formula, symmetry, case, functional, remark, result, measured
Pd4PtGe, "P-6m2, no. 187", -, r2SCAN, -, DOS near EF (about ±0.2 eV) 0.714 states/eV per atom, -
Cs2Zn3N2Te, "P6/mmm, no. 191", -, PBE, -, computed minimum vertical band gap 0.283 eV, -
ordered Sn0.2Si0.8C, "R3m, no. 160", uniaxial [11-20] strain of -1.5%, GFN1-xTB (tight binding), -, harmonic mean of the directional hole effective masses 1.138 m₀; total energy per atom referenced to zero strain 2.914 meV/atom; uniaxial normal stress (compression negative) -5.360 GPa, -
KAuO2, "P-3m1, no. 164", -, PBE, doubtful: it includes the strain energy of another functional's geometry, ΔHf -0.39 eV/atom, -
CuBS2, "I-42d, no. 122", -, PBEsol, -, computed minimum vertical band gap 1.615 eV, "optical gap 3.61 eV (at an unstated temperature, by diffuse reflectance, on a powder)"
wurtzite CuCl, "P6_3mc, no. 186", -, PBE+D3(BJ), -, atomic volume 19.1 Å3/atom, volume 21.25 Å³/atom (diffraction)
ordered YSc0.5In0.5N2, "P2/m, no. 10", -2.4% biaxial strain parallel to (001), PBEsol, -, CBM effective mass 0.24 m₀, -
In3NPAs, "P3m1, no. 156", -, PBE, -, atomic volume 24.2 Å3/atom, -